First-principles data

With r2SCAN+D3(BJ)-ATM, we obtain for ordered YAgSe$_{0.75}$S$_{0.25}$Te in No. 6 a volume of 26.5 Å³/atom.

Calculations on PtCu$_{5}$Al$_{6}$ in No. 65 with DFT (r2SCAN) yield a volume of 13.1 Å³/atom.

Calculations on Pt2Ni3Pb4 in P3m1 (-0.75% biaxial strain in the (0001) plane) with hybrid DFT (HSE06) yield a volume of 18.6 Å³/atom.

With PET-OMAD-S (machine-learned potential), we obtain for ordered Sn$_{1.5}$Si$_{1.5}$Pb in No. 156 (pressurized to 4 GPa) a volume of 28.0 Å³/atom.

Calculations on La$_{4}$PdAuSn$_{8}$ in No. 8 with DFT (PBEsol) yield a volume of 26.6 Å³/atom.

Calculations on C10H4Br2N4S4 in P21/c (at 3 GPa) with r2SCAN+D3(BJ) yield a volume of 12.9 Å³/atom. As measured, C10H4Br2N4S4 (P21/c) at ambient pressure has a volume of 15.41 Å³/atom (296 K, diffraction).

With DFT (PBEsol), we obtain for stannite Cu$_{2}$CdSnS$_{4}$ (uniaxial strain ε = -1% along [100]) a volume of 20.7 Å³/atom.

Calculations on ordered Al$_{0.5}$In$_{0.5}$P$_{0.5}$Sb$_{0.5}$ in No. 6 with DFT (r2SCAN) yield a volume of 27.2 Å³/atom.